First-principles data

crystal	symmetry	case	method	remark	result	experiment
Ni4Cu3Zn	I4/mmm	-2.4% biaxial strain in the (100) plane	DFT-r2SCAN	doubtful: the average over energy may be far from the value at the Fermi level itself, and can even change the other way	N(E) within ~0.2 eV of EF 1.073 states/eV per atom	-
1T-tantalum disulfide	P-3m1	-	r2SCAN+D3(BJ)	-	N(E) within ~0.2 eV of EF 0.509 states/eV per atom; Fermi-surface average of vF 5.263 10⁵ m/s; E − E(P-6m2) 16.65 meV per atom	-
hexagonal Lu6PdIn2	P-62m	-	DFT (LDA)	-	N(E) within ~0.2 eV of EF 1.301 states/eV per atom	-
hexagonal FeS (iron(II) sulfide)	P63/mmc	using the VS cell parameters	DFT-r2SCAN	-	N(E) within ~0.2 eV of EF 0.814 states/eV per atom; Fermi-surface average of vF 3.085 10⁵ m/s; spin polarization around the Fermi energy -20.45 %; highest spin moment of any atom 3.182 μB	unstrained FeS (NiAs type, P63/mmc): ordered moment 4 μB (for Fe)
trigonal Fe3CoPdMn	P3m1	-	HISS	-	N(E) within ~0.2 eV of EF 0.342 states/eV per atom; spin polarization around the Fermi energy -44.37 %; highest spin moment of any atom 3.917 μB	-
tetragonal Au2CuSn	P4/mmm	-	OFR2	-	N(E) within ~0.2 eV of EF 0.311 states/eV per atom; Fermi-surface average of vF 10.27 10⁵ m/s	-
tetragonal CrCo5Cu2	I4/mmm	-	DFT-r2SCAN	doubtful	N(E) within ~0.2 eV of EF 0.697 states/eV per atom; spin polarization around the Fermi energy -59.38 %; GH 51.56 GPa; Hill-averaged Young's modulus 140.9 GPa; elastic stiffness coefficient c11 204.7 GPa; elastic stiffness coefficient c12 202.9 GPa	-
orthorhombic TaZr2C	Cmmm	using the TaTi2C cell parameters	DFT-r2SCAN	-	N(E) within ~0.2 eV of EF 0.512 states/eV per atom; Fermi-surface average of vF 4.651 10⁵ m/s	-
gamma′-TiCo3	-	(110) in-plane biaxial strain of -3%	WC	-	N(E) within ~0.2 eV of EF 1.328 states/eV per atom; Fermi-surface average of vF 2.424 10⁵ m/s; highest spin moment of any atom 0.000 μB	-
monoclinic Sn2CrTe6	C2/m	-	rev-vdW-DF2	-	N(E) within ~0.2 eV of EF 0.660 states/eV per atom; spin polarization around the Fermi energy -3.89 %; highest spin moment of any atom 2.726 μB	-
hexagonal MgYAg2	P63/mmc	-	DFT-r2SCAN	-	N(E) within ~0.2 eV of EF 0.690 states/eV per atom	-
tetragonal PdPtSi2	P4mm	+1% [100] uniaxial strain	DFT-PBEsol	-	N(E) within ~0.2 eV of EF 0.188 states/eV per atom; Fermi-surface average of vF 7.351 10⁵ m/s; ΔE vs. the undeformed cell 0.488 meV per atom; longitudinal stress in uniaxial tension (+) or compression (−) 1.033 GPa	-
trigonal Fe2Si (diiron silicide)	P-3m1	(0001) in-plane biaxial strain of -1%	DFT-r2SCAN	-	N(E) within ~0.2 eV of EF 0.384 states/eV per atom; spin polarization around the Fermi energy 64.26 %; highest spin moment of any atom 2.752 μB	-
orthorhombic Fe2Pd3Pt2Ni	Amm2	-4.5% [010] uniaxial strain	DFT (LDA)	-	N(E) within ~0.2 eV of EF 1.057 states/eV per atom; spin polarization around the Fermi energy -30.97 %; highest spin moment of any atom 2.765 μB	-
tetragonal Hf3FeIr2	P4/mmm	(001) in-plane biaxial strain of +2.4%, no out-of-plane cell relaxation	DFT-r2SCAN	doubtful	N(E) within ~0.2 eV of EF 0.633 states/eV per atom	-
Heusler TiCo2Sn	Fm-3m	+1.5% biaxial strain in the (110) plane	DFT (LDA)	-	N(E) within ~0.2 eV of EF 0.900 states/eV per atom; Fermi-surface average of vF 1.876 10⁵ m/s; spin polarization around the Fermi energy -15.90 %; highest spin moment of any atom 0.758 μB	unstrained TiCo2Sn (Fm-3m): ordered moment 1.03 μB (for Co, Moment per Co)
rhombohedral ordered In0.5Ga0.5As	R-3m	(11-20) in-plane biaxial strain of +1.5%	r2SCAN-L	-	N(E) within ~0.2 eV of EF 0.568 states/eV per atom; Fermi-surface average of vF 7.020 10⁵ m/s	-
Ta3NbRu3Co	Amm2	-	AM05	doubtful: the average over energy may be far from the value at the Fermi level itself, and can even change the other way	N(E) within ~0.2 eV of EF 0.891 states/eV per atom	-
La2Ir3AlSi4	P-4m2	at 1.5 GPa	DFT (LDA)	-	N(E) within ~0.2 eV of EF 0.660 states/eV per atom	-
rhombohedral Ga4AlN2As3	R3m	+2% [1-100] uniaxial strain	mBEEF	-	N(E) within ~0.2 eV of EF 0.060 states/eV per atom	-
tetragonal RbKSc2P2O	I4mm	using the RbKSc2As2O cell parameters	DFT-PBEsol	-	N(E) within ~0.2 eV of EF 0.195 states/eV per atom	-
orthorhombic LaScPtNiZn4	Amm2	-	r2SCAN+rVV10	-	N(E) within ~0.2 eV of EF 0.455 states/eV per atom	-
orthorhombic Mn3B4	Immm	(100) in-plane biaxial strain of -2.4%	r2SCAN-L	-	N(E) within ~0.2 eV of EF 0.517 states/eV per atom; spin polarization around the Fermi energy 15.19 %; highest spin moment of any atom 1.945 μB	unstrained Mn3B4 (orthorhombic, Immm): ordered moment 0.44 μB (for Mn, 4.2 K, Mn II site)
rhombohedral Y2SiSe	R-3m	-	HSEsol+SOC	-	N(E) within ~0.2 eV of EF 0.153 states/eV per atom; Fermi-surface average of vF 5.849 10⁵ m/s	-
tetragonal Sr2Ir4CuSb3	P-4m2	-	SG4	-	N(E) within ~0.2 eV of EF 0.512 states/eV per atom	-
rhombohedral ErMoN2	R-3m	-	DFT-r2SCAN	not the ground state; doubtful: the cell isn't fully relaxed	N(E) within ~0.2 eV of EF 1.069 states/eV per atom; Fermi-surface average of vF 1.661 10⁵ m/s; spin polarization around the Fermi energy -67.11 %; highest spin moment of any atom 2.677 μB	-
rhombohedral Pb3Zn2Te5	R-3m	-	DFT-r2SCAN	-	N(E) within ~0.2 eV of EF 0.050 states/eV per atom	-
tetragonal SrAg2Si2	I4/mmm	(001) in-plane biaxial strain of -2%	optB88-vdW	-	N(E) within ~0.2 eV of EF 0.282 states/eV per atom; ΔE vs. the undeformed cell 6.040 meV per atom; mean in-plane normal stress in the tension-positive convention -2.428 GPa	-
TaMoRh8	Cmmm	-	DFT (LDA)	-	N(E) within ~0.2 eV of EF 1.130 states/eV per atom	-
W3Mo4	Fmm2	-	MS-B86bl	-	N(E) within ~0.2 eV of EF 0.554 states/eV per atom	-
hexagonal Y3CoAl3Si2	P-62m	-	WC	-	N(E) within ~0.2 eV of EF 0.286 states/eV per atom	-
Mg4IrAuIn2	P-6m2	-	optB88-vdW	-	N(E) within ~0.2 eV of EF 0.378 states/eV per atom	-